| Crystal | Symmetry | System | observed | Functional | Remark | Result |
|---|---|---|---|---|---|---|
| Sb2Te3 | - | sheet | - | PBE+D3 | - | E_vac − E_CBM 4.2 eV |
| Br2 Mo1 P2 W1 | #187 | - | - | PBE+D3(BJ) | - | calculated electronic band gap 0.0 eV |
| Hg1 Se4 Zn3 | #156 | - | - | Stillinger-Weber (force field) | without LO-TO splitting | highest Γ-point phonon frequency 329 cm⁻¹ |
| Hf1 Si4 Ti1 Zr2 | #6 | +2.4% biaxial strain in the (100) plane, other dimensions held | - | PBEsol | - | average DOS within approximately ±0.2 eV of the Fermi level 0.276 states/eV per atom; total energy per atom referenced to zero strain 19.68 meV/atom; average in-plane stress (tensile positive) 7.891 GPa |
| Sr2MoVO6 | P4/mmm | - | - | PBE | - | average DOS within approximately ±0.2 eV of the Fermi level 0.347 states/eV per atom |
| B2 ZrRu | #221 | - | formation enthalpy -137 kJ/mol (calorimetry) | optB88-vdW | - | heat of formation -0.7 eV atom⁻¹ |
| Al1 Ga4 N6 Y1 | #8 | - | - | PBE | - | electron band mass 0.22 m₀ |
| CdIn2Se2Te2 | Aem2 | - | - | PBE | - | calculated electronic band gap 0.7 eV |